First-principles data

In experiments on Sr2InNbO6 (P21/c), the volume is 13.36 Å³/atom (diffraction). Within r²SCANh, Sr2InNbO6 (Fm-3m) is found to have a volume per atom of 13.5 Å³/atom.

B2 PdZn (Pm-3m) (no spin) was studied in DFT-r2SCAN, where its E_form equals -0.58 eV per atom.

As measured, SrMgF4 (P21) has a volume of 13.20 Å³/atom (150 K, diffraction). Within DFT-r2SCAN, SrMgF4 (Cmc21) is found to have a volume per atom of 13.3 Å³/atom.

Na5Al4F17 (Immm) was studied in DFT-r2SCAN, where its net magnetic moment μ equals 0.00 μ_B/atom.

Measurements on C3H3O2Br (Cmc21) find a volume of 12.60 Å³/atom (291 K, diffraction). Within r²SCAN+D4, C3H3O2Br (Cmc21) is found to have a volume per atom of 11.9 Å³/atom.

In experiments on Sc2O3 (Ia-3), the volume is 11.96 Å³/atom (diffraction). B-type Sc2O3 was studied in DFT-r2SCAN, where its volume per atom equals 11.1 Å³/atom.

In the lab, CuCr2Te4 (Fd-3m) shows an ordered moment of 1.982 μB (spinel, for Cr, 298 K, B site) and a saturation moment per atom of 0.704 μB (spinel, 4 K). CuCr2Te4 (Fd-3m) was studied in DFT-PBE, where its maximum on-site magnetic moment equals 2.88 Bohr magnetons, its saturation magnetisation μ_0M_s equals 0.36 T, its absolute value of the spin polarization at E_F equals 53 % and its E(lowest non-FM order) − E(FM) equals 35 meV per magnetic atom.

Experiment gives PbHfO3 (perovskite, Pbam) a band gap of 3.4 eV (optical measurement). Within DD-r²SCANH with spin-orbit coupling, cubic PbHfO3 (Pm-3m) is found to have a calculated band-gap energy of 3.56 eV.

Within r²SCAN+rVV10, FeSeBr (Pmn21) is found to have a maximum on-site magnetic moment of 3.49 Bohr magnetons, a saturation magnetisation μ_0M_s of 0.00 T and an E(lowest non-FM order) − E(FM) of -365 meV per magnetic atom.

Within DFT-PBE, CsB2F7 (P1) is found to have a crystal density of 2.00 g cm⁻³ and a cohesive energy of the solid of 5.08 eV per atom.

GdNi2S (Pnma) was studied in DFT-r2SCAN, where its volume per atom equals 16.2 Å³/atom.

Within r²SCAN+rVV10, Sr2SnI6 (P-3m1) is found to have an E_form of -1.46 eV per atom.

PrZn3As3 (P63/mmc) was studied in DFT-r2SCAN, where its E_form equals -0.68 eV per atom.

Ca2La2O3Te2 (I4/mmm) was studied in DFT-r2SCAN, where its volume per atom equals 22.5 Å³/atom.

Within DFT-r2SCAN, ThTa2N4 (Cmcm) is found to have an E_form of -1.50 eV per atom.

Within DFT-r2SCAN, Sr3Pd2 (P-3m1) is found to have a crystal density of 5.11 g cm⁻³, a decomposition energy (negative if stable) of 68 meV per atom, a cohesive energy of the solid of 3.19 eV per atom and a Fermi-level density of states of 0.40 per eV per atom.

Cr2F5 (C2/c) was studied in DFT-PBE, where its E_form equals -2.46 eV per atom.

Within r²SCAN+U, Ca4MnO5 (R-3m) is found to have an E_form of -3.01 eV per atom.

Within r²SCAN+rVV10, RbC6F (P-3m1) is found to have a crystal density of 2.87 g cm⁻³, a decomposition energy (negative if stable) of 69 meV per atom, a cohesive energy of the solid of 6.66 eV per atom and a Fermi-level density of states of 0.00 per eV per atom.

LaNiC2 (Amm2) was studied in DFT-r2SCAN, where its net magnetic moment μ equals 0.00 μ_B/atom.

V6NiSn (Pm-3) was studied in DFT-r2SCAN, where its volume per atom equals 13.8 Å³/atom.

B2 TiOs was studied in DFT-r2SCAN, where its E_form equals -0.81 eV per atom.

Within DFT-r2SCAN, BeSiN2 (P212121) is found to have an E_form of -1.36 eV per atom.

Rb2SnBr5Cl (Cm) was studied in vdW-DF3-opt2, where its volume per atom equals 32.4 Å³/atom.